Computed values

1. Au2AgCu in Fm-3m: r2SCAN computed band gap 0.0 eV
2. elemental selenium in P3121: revPBE+D3 direction-averaged hole mass m_h (harmonic mean) 0.306 m_e; vs experimental value: hole mass 1.4 m_e (trigonal, density-of-states)
3. Ga5AlP2As4 in R3: PET-OMAD-S+D3(BJ) (machine-learned potential) c44 32.31 GPa
4. KGdSeTe in R3m, (0001) biaxial strain, ε = +0.75%: MACE-MPA-0+D3(BJ) (machine-learned potential) total energy per atom referenced to zero strain 0.757 meV atom⁻¹, mean in-plane stress (negative in compression) 0.501 GPa
5. Al2AsSb in Cm, Cm atomic arrangement with 44% mixed pairs: PBE+D3(BJ) (remark: doubtful: it includes the strain energy of another functional's geometry) formation energy from the elements -0.2 eV/atom
6. ZrSnS3Se in P3m1, at the lattice parameters of TiSnS3Se: rev-vdW-DF2 computed band gap 0.0 eV
7. Al3In in Pm-3m, (111) biaxial strain, ε = -1.5%: MACE-MPA-0 (machine-learned potential) cell volume per atom 19 Å³ per atom
8. Mn2SbBi in P-6m2: PET-OMat-S (machine-learned potential) formation energy from the elements 0.1 eV/atom
9. ScGaN2 in R-3m, -0.5% biaxial strain in the (0001) plane: WC computed lowest direct band-gap energy E_dir 2.833 eV
10. Sr2ZrSnO6 in Fm-3m: LDA (remark: doubtful: it includes the strain energy of another functional's geometry) E − E(P4/mbm) 27.15 meV atom⁻¹
11. Mg2ZnO3 in P-3m1, +3% uniaxial strain along [0001], other dimensions held: revPBE+D3(BJ) average electron effective mass 0.30 m_e
12. mu-Nb6Co7, (0001) biaxial strain, ε = +1%: PBEsol lattice parameter a 4.856 Å, cell length c 25.49 Å, density ρ 9.282 g/cm^3, average nearest-neighbour interatomic distance 2.496 Å, shortest Nb nearest-neighbour distance 2.594 Å, first-shell Nb bond distance (max.) 3.101 Å
13. LaYTa2O8 in P2: PBE (remark: doubtful: it includes the strain energy of another functional's geometry) formation energy from the elements -3.4 eV/atom
14. 1T-NbTe2 in P-3m1, +3% biaxial strain in the (0001) plane: SCAN computed band gap 0.0 eV; vs experimental value: unstrained NbTe2 (phase not stated): band gap 0 eV (metallic, no gap)
15. rocksalt scandium(III) nitride in Fm-3m: B3LYP computed band gap 1.4 eV; vs experimental value: band gap 0.9 eV
16. SnZnSSe in P3m1: PET-OMat-S (machine-learned potential) lowest zone-center optical phonon frequency (negative if imaginary) 31.31 cm-1
17. Al7N2P3As2 in Cm: GFN1-xTB (tight binding) lowest zone-center optical phonon frequency (negative if imaginary) 60.31 cm-1
18. LaPdGa2 in Cmmm: r2SCAN DOS near E_F (about ±0.2 eV) 0.534 states/eV per atom
19. BaSnZr2O6 in Pmm2, (010) biaxial strain, ε = -3.6%: PBE (remark: doubtful) direction-averaged hole mass m_h (harmonic mean) 1.489 m_e, total energy per atom referenced to zero strain 31.47 meV atom⁻¹
20. rock-salt SnSe in Fm-3m: PBEsol compression modulus 57 GPa; vs experimental value: SnSe (alpha-SnSe, GeS type, orthorhombic Pnma): bulk modulus 31.1 GPa (synchrotron powder XRD in DAC)
21. TaMoS2Se2 in P3m1, (0001) biaxial strain, ε = -2.25%: PBE+D3(BJ) cell volume per atom 19 Å³ per atom
22. SnGe3SSe3 in Pmm2: PET-OMat-S (machine-learned potential) (remark: without LO-TO splitting) highest phonon wavenumber at q = 0 (without LO–TO splitting) 218 cm-1
23. AlIn3N4 in Cm: PET-MAD-S 1.6 (machine-learned potential) formation energy from the elements -0.4 eV/atom
24. antiperovskite Mn3ZnC, ↑↓↑↓ spin stacking of (111) planes: AM05 DOS near E_F (about ±0.4 eV) 0.989 states/eV per atom, maximum local spin moment 1.671 Bohr magnetons, total energy relative to the ferromagnetically initialized calculation 30.92 meV per Mn atom; vs experimental value: Mn3ZnC (Pm-3m): ordered moment 1.3 μB (powder, for Mn, 295 K, neutron diffraction)
25. LaFe10Ga3 in Fmm2: PBE maximum local spin moment 2.410 Bohr magnetons
26. LaH2F in P6/mmm, -3% uniaxial strain along [11-20], other dimensions held: PW91 total energy per atom referenced to zero strain 5.911 meV atom⁻¹, uniaxial stress (tension positive) -3.381 GPa
27. CdI2-type palladium ditelluride, (0001) biaxial strain, ε = +1%: r2SCAN DOS near E_F (about ±0.2 eV) 0.480 states/eV per atom
28. α-lithium metagallate: PBEsol computed lowest direct band-gap energy E_dir 4.004 eV; vs experimental value: LiGaO2 (orthorhombic, Pna21): band gap 5.6 eV
29. V2WGe6 in C222: r2SCAN DOS near E_F (about ±0.2 eV) 0.462 states/eV per atom
30. CuO in P42/mmc, +1% biaxial strain in the (001) plane: PET-OMat-S (machine-learned potential) (remark: without LO-TO splitting) highest phonon wavenumber at q = 0 (without LO–TO splitting) 521 cm-1; vs experimental value: unstrained CuO (monoclinic (tenorite), C2/c): highest zone-centre phonon 625 cm⁻¹ (powder, 300 K, Raman spectroscopy)
31. Sc2Sb2SeS3Te2, two-dimensional (2D) nanosheet: RPBE computed lowest direct band-gap energy E_dir 1.533 eV
32. TiTa5Ru6 in P2/m, pressure: 3 GPa: r2SCAN cell volume per atom 15 Å³ per atom